Q: What does r²SCAN give for Heusler AlHfNi₂ (space group #225)?
A: The formation energy is -0.64 eV per atom.
In the lab, AlHfNi2 (Fm-3m) shows a formation enthalpy of -232.8 kJ/mol (high-temperature direct synthesis calorimetry).

Q: What does PBE+D3 give for alpha-dimagnesium silicate?
A: The lattice parameter a is 10.198 angstrom, the b is 5.988 angstrom and the lattice constant c is 4.769 angstrom.
Measurements on it find a = 10.201, b = 5.984, c = 4.755 Å (diffraction, on the paper's own axes).

Task: estimate the MACE-MPA-0 (a learned potential that was trained on PBE), at its own relaxed structure and not DFT's result for B2 IrSc (space group #221).
Answer: formation energy -1.02 eV per atom
When it is measured, the formation enthalpy is -180 kJ/mol (give or take 0.031, by direct synthesis calorimetry).

Task: estimate the r²SCANh result for hexagonal beryllium (space group #194).
Answer: B_0 125 GPa
In the lab, it shows a bulk modulus of 110 GPa (hcp).

Q: What does optB88-vdW give for monoclinic CoLi₃MnNiO₆ (space group #5)?
A: The formation energy is -1.84 eV per atom.

Q: What does revPBE give for cubic Al₂₀LaTi₂ (space group #227)?
A: The volume per atom is 17.7 Å^3/atom.
In the lab, it shows a volume of 17.52 Å³/atom (298 K, diffraction).

Task: estimate the PBEsol result for orthorhombic Cs₂Sb (space group #62) (remark: it relaxed far from the starting structure).
Answer: volume per atom 46.9 Å^3/atom
Experiment gives it a volume of 46.27 Å³/atom (diffraction).

Task: estimate the r²SCAN result for Mn7SiO12 (space group I41/acd).
Answer: lattice parameter a 9.451 angstrom and lattice constant c 18.689 angstrom
In the lab, it shows a = 9.44, c = 18.76 Å (braunite).

Q: What does BLYP give for berndtite (tin(IV) sulfide) (space group #164) (remark: it relaxed far from the starting structure; from a calculation that gave no moduli)?
A: The C11 is 56.6 GPa, the C12 is 14.6 GPa, the C13 is 0.0 GPa, the C33 is 0.1 GPa, the C44 is 0.1 GPa and the C66 is 21.0 GPa.
Experiment gives SnS2 (P-3m1) a C33 of 39 GPa (2H (also labelled 1T), trigonal berndtite, single crystal, 295 K, rho*v_L^2 from time-domain Brillouin scattering velocity).

Q: What does revTPSS give for MnB4 (space group P21/c)?
A: The volume per atom is 7.1 Å^3/atom.
Measurements on MnB4 (C2/m) find a volume of 7.33 Å³/atom (diffraction).

Task: estimate the r²SCAN+D4 result for brucite magnesium dihydroxide.
Answer: formation energy -1.90 eV per atom
When Mg(OH)2 (P-3m1) is measured, the formation enthalpy is -924.66 kJ/mol, or -1.9167 eV/atom (298 K).

Task: estimate the r²SCAN0 result for α-trimagnesium dibismuthide.
Answer: lattice parameter a 4.644 angstrom and lattice constant c 7.357 angstrom
When it is measured, a = 4.67, c = 7.4 Å (anti-La2O3 type (D5_2)).